Calculations on La3 Sb2 Se1 (P-3m1, no. 164) with SCAN yield a theoretical band gap of 0.00 eV.
With PET-OMAD-S+D3(BJ) (machine-learned potential), we obtain for InGaS3 (Cmc21) a highest zone-centre vibration of the computed cell of 387.7 cm⁻¹.
With r²SCAN50, we obtain for Al1 As1 In1 P1 (Cc, no. 9) a theoretical band gap of 4.19 eV.
In experiments on Co1 Zr2 (I4/mcm), the volume is 18.62 Å³/atom (diffraction). With PET-OMat-S (machine-learned potential), we obtain for Co1 Zr2 (I4/mcm, no. 140) a volume of 18.5 Å³ per atom.